Calculated properties

| compound | space group | case | method | volume [Å³/atom] | observed |
|---|---|---|---|---|---|
| Cs2LiNF6 | Fm-3m | at 3 GPa | hybrid DFT (HSE06) | 14.3 | - |
| C₄H₉N₅ | C2/c | -1% biaxial strain in the (001) plane | HSE06+D3 | 8.5 | unstrained C4H9N5 (C2/c): volume 8.69 Å³/atom (150 K, diffraction) |
| dicesium uranyl tetrachloride (Cs₂UO₂Cl₄) | C2/m | +1.5% biaxial strain in the (001) plane | LDA+U | 26.8 | unstrained Cs2UO2Cl4 (C2/m): volume 28.39 Å³/atom (20 K, diffraction) |
| RbBe4As3 | P4/mmm | - | DFT (LDA) | 17.0 | - |
| Ti₃RuNb₂ | P6₃/mmc | - | PET-OMat-S (machine-learned potential) | 16.8 | - |
| Al₃InS₄ | P6₃mc | +1% biaxial strain in the (0001) plane | HSE06+D3 | 23.5 | - |
| La₄SbAs₂Te | P2/m | - | hybrid DFT (HSE06) | 31.7 | - |
| Fe7Rh3PdNi3 | P4mm | - | DFT (PBEsol) | 11.9 | - |
| CrCuRb₂Cl₆ | P3̄m1 | spins parallel | DFT (r2SCAN) | 25.2 | - |
| LaY3Zn3Ga | R-3m | R-3m order with 50% unlike pairs | DFT (PBEsol) | 22.8 | - |
| MnNb₂Te₄ | C2/m | spins parallel | DFT (PBEsol) | 23.1 | - |
| Pt5SnP | P4/mmm | - | r²SCAN+rVV10 | 15.7 | - |